Calculated properties

## HgTe (mercury telluride) (#154)
DFT (PBEsol) results
remark: without LO-TO splitting
highest phonon wavenumber at q = 0 (without LO–TO splitting): 165 1/cm
measured: HgTe (zinc blende, F-43m): highest zone-centre phonon = 116 cm⁻¹ (film, 1.5 K, resonant Raman scattering)

## ZnPdRhIn (#216), on the lattice of CdRhPdZn
PET-OMAD-S (machine-learned potential) results
remark: without LO-TO splitting
highest phonon wavenumber at q = 0 (without LO–TO splitting): 198 1/cm

## LiRbBr2 (#71), +1.5% uniaxial strain along [100]
DFT (r2SCAN) results
remark: without LO-TO splitting
highest phonon wavenumber at q = 0 (without LO–TO splitting): 367 1/cm

## Pb2ZnSeS2 (C2/c)
DFT (r2SCAN) results
remark: without LO-TO splitting
highest phonon wavenumber at q = 0 (without LO–TO splitting): 315 1/cm

## In2Zn2CdO6 (#160), +3% biaxial strain in the (11-20) plane
hybrid DFT (HSE06) results
remark: without LO-TO splitting
highest phonon wavenumber at q = 0 (without LO–TO splitting): 689 1/cm

## Ag2GeTe2S (#36), at 3 GPa
rev-vdW-DF2 results
remark: without LO-TO splitting
highest phonon wavenumber at q = 0 (without LO–TO splitting): 323 1/cm

## AuRb4Br3 (#65)
GAM results
remark: without LO-TO splitting
highest phonon wavenumber at q = 0 (without LO–TO splitting): 89 1/cm

## AuMgCsSe2 (#67), on the lattice of CsMgAuTe2
DFT (r2SCAN) results
remark: without LO-TO splitting
highest phonon wavenumber at q = 0 (without LO–TO splitting): 303 1/cm

## Mn2CSb (P63/mmc), on the lattice of Nb2CSb
hybrid DFT (HSE06) results
remark: without LO-TO splitting
highest phonon wavenumber at q = 0 (without LO–TO splitting): 390 1/cm

## TcRbF6 (#225), +3% biaxial strain in the (110) plane
DFT (r2SCAN) results
remark: without LO-TO splitting
highest phonon wavenumber at q = 0 (without LO–TO splitting): 666 1/cm

## SnIn2MgN4 (#121)
DFT (r2SCAN) results
remark: without LO-TO splitting
highest phonon wavenumber at q = 0 (without LO–TO splitting): 628 1/cm

## LiVO3 (lithium metavanadate) (#8)
PET-OMAD-S (machine-learned potential) results
remark: without LO-TO splitting
highest phonon wavenumber at q = 0 (without LO–TO splitting): 1001 1/cm

## Bi2SrO4 (#12)
DFT (PBEsol) results
remark: without LO-TO splitting
highest phonon wavenumber at q = 0 (without LO–TO splitting): 490 1/cm

## AlNiF6 (#12), on the lattice of PtAlF6
r2SCAN+rVV10 results
remark: without LO-TO splitting
highest phonon wavenumber at q = 0 (without LO–TO splitting): 585 1/cm

## Cr2CSn (#194)
hybrid DFT (HSE06) results
remark: doubtful; without LO-TO splitting
highest phonon wavenumber at q = 0 (without LO–TO splitting): 440 1/cm

## ringwoodite (magnesium orthosilicate), +1% biaxial strain in the (110) plane
DFT (PBEsol) results
remark: without LO-TO splitting
highest phonon wavenumber at q = 0 (without LO–TO splitting): 797 1/cm
measured: unstrained Mg2SiO4 (spinel, Fd-3m): highest zone-centre phonon = 837 cm⁻¹ (powder, micro-Raman)

## InSc2Al (#47)
DFT (r2SCAN) results
remark: without LO-TO splitting
highest phonon wavenumber at q = 0 (without LO–TO splitting): 268 1/cm

## Cu4Ni2Sn3Sb3 (R32), +1% biaxial strain in the (11-20) plane
DFT (r2SCAN) results
remark: without LO-TO splitting
highest phonon wavenumber at q = 0 (without LO–TO splitting): 230 1/cm

## TiHf3P4 (#156)
DFT (r2SCAN) results
remark: without LO-TO splitting
highest phonon wavenumber at q = 0 (without LO–TO splitting): 389 1/cm

## hafnium lead carbide MAX phase
PET-MAD-S 1.6 (machine-learned potential) results
remark: without LO-TO splitting
highest phonon wavenumber at q = 0 (without LO–TO splitting): 572 1/cm

## Sc4TiVCo6 (C2/m)
PET-OMat-S (machine-learned potential) results
remark: without LO-TO splitting
highest phonon wavenumber at q = 0 (without LO–TO splitting): 300 1/cm

## BiLi2RbBr3Cl3 (#1), +0.5% biaxial strain in the (100) plane
DFT (r2SCAN) results
remark: without LO-TO splitting
highest phonon wavenumber at q = 0 (without LO–TO splitting): 276 1/cm

## CdHg2Zn2S5 (Imm2)
PET-OMAD-S (machine-learned potential) results
remark: without LO-TO splitting
highest phonon wavenumber at q = 0 (without LO–TO splitting): 303 1/cm

## Ag4NaBr5 (#139), +0.8% biaxial strain in the (001) plane
hybrid DFT (HSE06) results
remark: without LO-TO splitting
highest phonon wavenumber at q = 0 (without LO–TO splitting): 157 1/cm